DFT results

GGA-PBEsol predicts that orthorhombic Ta3Ge4Si2(001) in C222, orthorhombic (t_film = 20.0 Å) has an E_vac − E_F of 4.41 eV.
r²SCAN predicts that a sheet of SbTaSe4 has an E_vac − E_F of 5.49 eV.
GGA-PBEsol gives a (001) surface slab of ReW2 (parent-cubic {110} orientation, thickness of about 13 Å, with replacement of the outermost tungsten by molybdenum) an E_vac − E_F of 4.84 eV.
LDA gives the (001) surface of MnP-type ZrTe in Pnma (14.1 Å film) an E_vac − E_F of 3.90 eV.
GGA-PBE predicts that orthorhombic Al2TaTi(110) in Pmmm, orthorhombic (t_film = 6.9 Å) has an E_vac − E_F of 4.53 eV.
LDA gives yttrium hypocarbide electride(11-20) (t_film = 5.4 Å) an E_vac − E_F of 3.14 eV. Experimentally, Y2C (R-3m) has a work function of 2.9 eV (polycrystal, photoelectron spectroscopy).
HSE gives rhombohedral ordered SnS0.5Te0.5(11-20) in R-3m, rhombohedral (t_film = 6.4 Å) (remark: doubtful: the step to a band edge, which was taken from another method's bands, may not hold here) an E_vac − E_F of 4.40 eV.
GGA-PBE predicts that hcp ruthenium metal(10-10) in P6_3/mmc, hexagonal (t_film = 18.8 Å) has an E_vac − E_F of 4.78 eV. Measurements on the (10-10) surface of Ru (P63/mmc) find a work function of 4.6 eV (single crystal, (10-10) face, recommended from several methods).